A two-dimensional (2D) nanosheet of WTeSe in C2/m, No. 12 (1 layer thick) was studied in PBE+D3(BJ) (remark: doubtful), where its me* equals 0.54 m₀.
Within rev-vdW-DF2, Sc substituting for Ta (site 3 of 3) in Ta3WMo3 in R3m (under -2.25% of biaxial strain in the (0001) plane, 1 in 12) (remark: doubtful: it includes the strain energy of another functional's geometry) is found to have a substitution energy E_sub of 0.79 eV.
Within DFT (LDA), the (010) surface plane of silver selenide (AgSe) in C2/c, No. 15 (4.1 Å thick film) is found to have an E_surf of 0.83 J m⁻².
Mo replacing W (Mo_{W}) in tantalum tungsten nitride (Ta3WN4) in P-6m2, No. 187 (on 1 of 4 sublattice sites) was studied in DFT-PBE, where its density of states within about 0.4 eV of the Fermi energy equals 0.248 states/eV per atom.
A neutral N-on-Al antisite (N_{Al}) in gallium aluminum nitride (GaAlN2) in P3m1, No. 156 (36-atom host supercell) was studied in HSE06@PBE, where its computed widest gap in the density of states around EF equals 2.114 eV.
A neutral vacant Se site (Va_{Se}) in Hf2S3Se in P3m1, No. 156 (24 atoms per supercell, pure elements as reference) was studied in PBE+D3(BJ) (remark: doubtful), where its defect formation enthalpy ΔHf equals 3.67 eV.
Al2PSb in P-4m2, No. 115 was studied in DFT-PBEsol, where its computed widest gap in the density of states around EF equals 0.547 eV and its computed occupied-unoccupied gap equals 0.547 eV.
Within DFT-PBEsol, the (010) surface plane of barium gallium arsenide (BaGa2As2) in P21/c, No. 14 (9.9 Å thick film) is found to have an ionization potential of 3.42 eV.
Co3Ru in P63/mmc was studied in DFT-PBEsol, where its a equals 5.020 Å, its unit-cell parameter c equals 4.006 Å, its theoretical density equals 10.56 g/cc, its avg. NN distance rNN equals 2.464 Å and its shortest interatomic distance equals 2.456 Å.
The (100) surface plane of tungsten titanium oxide (WTiO4) in Pmn21, No. 31 (7.1 Å thick film) was studied in DFT-PBEsol, where its vacuum work function equals 3.71 eV.
Within DFT-r2SCAN, fcc Co is found to have a density of states within about 0.4 eV of the Fermi energy of 0.753 states/eV per atom, a near-EF spin polarization of -67.91 % and a largest atomic spin magnetic moment of 1.917 μ_B. Experiment gives Co (cubic close-packed (fcc), nanocrystalline, Fm-3m) an ordered moment of 1.8 μB (film, 21.6 nm, for Co, 300 K, SQUID magnetometry).
Within r2SCAN+SOC, As replacing Si (As_{Si}) (next to 4 Si) in tin silicide (SnSi2) in I-4m2, No. 119 (x_As = 25%) is found to have a computed occupied-unoccupied gap of 0.000 eV.
Within PBE0@PBE, LiAsSe2(010) in Cc, No. 9 (8.1 Å thick film) is found to have an ionization potential of 6.02 eV.
Within r2SCAN+rVV10, a sheet of BiSbSe3 in R3m (1 layer) (remark: doubtful) is found to have a CBM depth below vacuum of 4.95 eV.
The (11-20) surface plane of potassium zinc phosphide (K4ZnP2) in R-3m, No. 166 (11.2 Å thick film) was studied in DFT-PBEsol, where its avg. NN distance rNN equals 2.747 Å, its film thickness measured between the outermost atomic centers equals 8.502 Å and its shortest interatomic distance equals 2.193 Å.
The (100) surface plane of cobalt nickel silicide (CoNi2Si6) in I4/mmm, No. 139 (3.8 Å thick film) was studied in SevenNet-l3i5 (machine-learned potential), where its E_surf equals 1.37 J m⁻².
C substituting for N (site 1 of 6) in InGa5N6 in P3m1 (1 in 18) was studied in DFT-PBE, where its a equals 3.275 Å, its unit-cell parameter c equals 16.15 Å, its average distance from the dopant site to its 4 nearest neighbors equals 1.986 Å and its change in cell volume per atom equals 0.525 %.
Within DFT-r2SCAN, a two-dimensional (2D) nanosheet of WSSe in P3m1, No. 156 (2-layer-thick film) (remark: doubtful) is found to have a CBM depth below vacuum of 4.68 eV.
Within rev-vdW-DF2, the (110) surface plane of tin silicide (Sn3Si) in I-42d, No. 122 (5.6 Å thick film) (remark: doubtful: it includes the strain energy of another functional's geometry) is found to have an E_surf of 0.45 J m⁻².
The neutral Th self-interstitial (Th_{i}) in AlB2-type ThAl2 (36-atom supercell, Al-rich conditions) was studied in DFT-r2SCAN, where its defect formation enthalpy ΔHf equals 6.45 eV.
A (110) thin film of SiS2 (~14 Å thick) was studied in DFT-PBEsol, where its ionization potential equals 6.78 eV.
The (110) surface plane of W2Ni intermetallic in I4/mmm, No. 139 (9.0 Å thick film) was studied in DFT-PBEsol, where its vacuum work function equals 5.10 eV.
V substituting for Fe in a sheet of FeCoO4 (1 in 6) was studied in DFT (LDA) (remark: doubtful), where its vacuum work function equals 7.69 eV.
Within DFT-r2SCAN, HfSi2GeO8 in P-1 is found to have a me* of 0.50 m₀.